1. LaCaAlTiO6 (F-43m): PBEsol volume 11.0 A^3/atom
2. Ti2GaC MAX phase (P63/mmc): PBE volume 13.8 A^3/atom
3. AgCo intermetallic (P-6m2): PBEsol volume 13.8 A^3/atom
4. TiRuIrAl (P4mm), -1% uniaxial strain along [110]: r²SCAN volume 14.0 A^3/atom
5. HfZr3S8 (P-42m): GFN1-xTB (tight binding) volume 21.0 A^3/atom
6. Sr2FeTaO6 (P4/mmm), -0.8% uniaxial strain along [100]: PBEsol (remark: doubtful) volume 12.3 A^3/atom; vs experimental value: unstrained Sr2FeTaO6 (P21/c): volume 12.57 Å³/atom (diffraction)
7. tin germanide (SnGe) (P63mc): PBEsol volume 28.5 A^3/atom
8. aluminum titanium oxide (Al2TiO5) (Cmc21), uniaxial strain ∥ [010]: +1%: rigid-ion Morse (force field) volume 10.2 A^3/atom
9. Nb6As5P (C2), +1% isotropic strain within the (001) plane: PBEsol volume 17.1 A^3/atom
10. barium yttrium oxide (BaYO3) (Imma): SevenNet-l3i5 (machine-learned potential) volume 17.4 A^3/atom
11. SnSiS (P4/nmm): PET-OMat-S (machine-learned potential) (remark: doubtful: it relaxed to a cell whose proportions differ from the given one's by over 8%) volume 22.3 A^3/atom
12. ThCr2Si2-type BaFe2As2, uniaxial strain ∥ [001]: +0.8%: PBE volume 20.3 A^3/atom; vs experimental value: unstrained BaFe2As2 (I4/mmm): volume 20.43 Å³/atom (293 K, diffraction)
13. 2H-SiC (P63mc): rVV10 volume 10.7 A^3/atom; vs experimental value: volume 10.34 Å³/atom (diffraction)
14. perovskite KMgF3 (Pm-3m): PBEsol volume 12.7 A^3/atom; vs experimental value: volume 12.67 Å³/atom (diffraction)
15. MgTm4Ni intermetallic (F-43m): PBE volume 25.1 A^3/atom
16. InAl3N3As (P3m1): PBEsol volume 14.2 A^3/atom
17. Ba2HgB2O6 (R-3m): MACE-MPA-0 (machine-learned potential) volume 14.7 A^3/atom
18. indium gold sulfide (InAuS) (Cmme): PBE volume 31.4 A^3/atom
19. beta-V2H (C2/m): PBEsol volume 9.3 A^3/atom
20. magnesium cadmium telluride (MgCdTe2) (R3m): PBE volume 35.4 A^3/atom
21. MoSSe (P-6m2), P-6m2 site ordering, fraction of unlike pairs = 5%: PET-OMAD-S+D3(BJ) (machine-learned potential) volume 17.4 A^3/atom
22. titanium tantalum niobium nitride (TiTaNbN3) (C2/c): PET-MAD-S 1.6 (machine-learned potential) volume 10.3 A^3/atom
23. Sb2TiAlO6 (Pmm2): PBE volume 12.8 A^3/atom
24. tantalum vanadium oxide (TaVO4) (P-421m), ferromagnetic: PBEsol volume 10.8 A^3/atom
25. HfWSiPd (Pmmm): SevenNet-l3i5 (machine-learned potential) (remark: doubtful: it relaxed to a cell whose proportions differ from the given one's by over 8%) volume 15.9 A^3/atom
26. scandium indium nitride (Sc4InN5) (Immm): r²SCAN volume 11.7 A^3/atom
27. NbWCo4 (F-43m), -2.25% uniaxial strain along [110]: MACE-MPA-0 (machine-learned potential) volume 12.3 A^3/atom
28. lanthanum silver lead antimonide (LaAgPbSb) (P4/nmm), +4.5% isotropic strain within the (110) plane: PET-OMAD-S (machine-learned potential) volume 27.6 A^3/atom
29. MnFeCo3Ni3 (R-3m): WC volume 10.7 A^3/atom
30. Ge2BiSb3Te8 (Cm), under an applied pressure of 1.5 GPa: PET-OMat-S (machine-learned potential) volume 29.8 A^3/atom
31. MoSTe (R3m), +2% uniaxial strain along [1-100]: optB88-vdW volume 22.2 A^3/atom
32. VMn2Hf intermetallic (Fm-3m): BLYP (remark: doubtful) volume 14.3 A^3/atom